Compound, Space group, System, Theory, Remark, Result, observed
tetragonal Mn2Ga3, No. 83, "Sn atom occupying a Ga lattice site (Sn_Ga) (next to 8 Ga and 4 Mn), site fraction 1/18", PET-OMat-S (machine-learned potential), -, energy of substitution 1.1 eV, -
kotulskite (PdTe), -, "W atom occupying a Pd lattice site (W_Pd), site fraction 1/16", r2SCAN+SOC, doubtful: it includes the strain energy of another functional's geometry, energy of substitution 2.3 eV, -
SrPdAuAs2, -, "(100) surface slab, slab thickness of about 9 Å, indexed in the ordered cell, Au atoms nearest the surface replaced with Ag", r2SCAN meta-GGA, -, D(E) averaged from about 0.2 eV below to about 0.2 eV above EF 0.397 states/eV per atom, -
MoIr7, Fm-3m, "neutral Ir vacancy (next to 10 Ir and 2 Mo), 32-atom cell, Ir-rich", SCAN, doubtful: it includes the strain energy of another functional's geometry, defect formation enthalpy ΔHf 2.7 eV, -
hexagonal La2Zn6Ge3, No. 189, "(10-10) surface, 19.7 Å thick film", HSE06 hybrid DFT, -, vacuum work function 3.1 eV, -
Sc6FeSe2, P-62m, "(10-10) surface, 6.3 Å film", GGA-PBEsol, -, D(E) averaged from about 0.2 eV below to about 0.2 eV above EF 1.209 states/eV per atom, -
tetragonal Ag2Cu3, No. 84, "Cd atom occupying a Cu lattice site (Cd_Cu) (next to 6 Ag and 6 Cu), site fraction 1/18", HSE06 hybrid DFT, -, energy of substitution -0.1 eV, -
orthorhombic InGa3Al2P6, No. 25, -, MACE-MPA-0+D3(BJ) (machine-learned potential), -, "G_VRH 39.90 GPa; Young's modulus (Voigt–Reuss–Hill average) 104.0 GPa; Poisson's ratio (Voigt–Reuss–Hill average) 0.303; theoretical Vickers hardness (Hv, empirical model) 6.025 GPa", -
In3GaN4, P-4m2, "B substituting for Ga, 1 in 8", HSE06 hybrid DFT, doubtful: it includes the strain energy of another functional's geometry, energy of substitution 1.5 eV, -
trigonal Zr2C, No. 164, "neutral Zr interstitial (Zr_i), 27-atom supercell", HSE06 hybrid DFT, -, D(E) averaged from about 0.4 eV below to about 0.4 eV above EF 0.622 states/eV per atom, -
hexagonal NaBeP, No. 194, "(11-20) surface, 7.3 Å thick film", GGA-PBEsol, -, electron affinity (EA) 2.9 eV, -
monoclinic BeZnSiGeAs4, No. 5, -, HSE06 hybrid DFT, doubtful: it includes the strain energy of another functional's geometry, enthalpy of mixing ΔH_mix from the C2 end members BeZnSi2As4 and BeZnGe2As4 1.266 meV/atom, -
auricupride (AuCu3), -, "(311) surface, 5.6 Å thick film", r2SCAN+SOC, doubtful: it includes the strain energy of another functional's geometry, surface energy σ 1.6 J/m², -
cubic Sr2TaRuO6, No. 225, "Nb atom occupying a Ta lattice site (Nb_Ta), site fraction 1/4", PBEsol+DMFT, -, largest local d moment surviving at long times in the paramagnet 0.857 μB; max. instantaneous d moment 1.383 μB, -
tetragonal PtSi, No. 140, -, DFT-LDA, doubtful: it includes the strain energy of another functional's geometry, enthalpy of formation -0.6 eV/atom, PtSi (Pnma): formation enthalpy = -120 kJ/mol (298.15 K)
monoclinic NaCu2H2Se2O10, No. 12, "neutral vacant Cu site (Va_Cu), 34-atom supercell", MS-B86bl, -, net spin magnetic moment per cell 1 μB; largest on-site spin moment 0.343 μB, -
BeLa3AlS7, P63, "Ge substituting for Al, 1 in 4", mBEEF, doubtful: it includes the strain energy of another functional's geometry, energy of substitution 3.1 eV, -
cubic ScZrRuIr, No. 216, "(110) surface, 4.5 Å thick film", optB88-vdW, doubtful, vacuum work function 4.2 eV, -
orthorhombic PbSn2S2Se, No. 36, -, r2SCAN meta-GGA, -, theoretical VBM–CBM gap 0.4 eV, -
orthorhombic Ag2Ga2Te3Se, No. 42, -, PET-MAD-S 1.6 (machine-learned potential), -, bulk modulus K 47 GPa, -
tetragonal La2Ir4CuSi3, No. 115, "neutral O in an interstitial position (O_i), 30-atom supercell", r2SCAN+D3(BJ), -, D(E) averaged from about 0.4 eV below to about 0.4 eV above EF 0.427 states/eV per atom, -
HgGeS, -, "(11-20) surface slab, thickness ~9 Å, Si replacing the outermost Ge atoms", SOGGA, -, valence band maximum below the vacuum level 5.1 eV, -
triclinic RbCdSbBr5Cl, No. 1, -, optPBE-vdW, doubtful: it relaxed to a cell whose proportions differ from the given one's by over 8%, conduction-band effective mass 1.00 mₑ, -
rhombohedral Cd4HgSTe4, No. 160, "(11-20) surface, 4.5 Å thick film", HSE06 hybrid DFT, -, mean distance to the closest neighbouring atom 2.671 Å; geometric slab thickness excluding atomic radii 2.929 Å; closest atom–atom distance 2.464 Å, -